Computed values

## Ni$_{4}$GeS$_{4}$Se in R3m
PET-OMat-S (machine-learned potential) results
second-order elastic constant C$_{44}$: 53.83 GPa
Poisson's ratio (Voigt–Reuss–Hill average): 0.330
polycrystalline longitudinal sound velocity: 5.123 km/s
transverse acoustic velocity v$_{T}$ in polycrystalline form: 2.580 km/s
Debye temperature from elastic wave velocities: 351.9 K

## YRuO3 in Pnma
r²SCAN+rVV10 results
N(E) within ~0.4 eV of E$_{F}$: 0.366 states/eV per atom
near-E$_{F}$ spin polarization: -74.16 %
maximum local spin moment: 0.773 Bohr magnetons
expt.: ordered moment = 0.33 μB (for Ru, 1.7 K, neutron powder diffraction)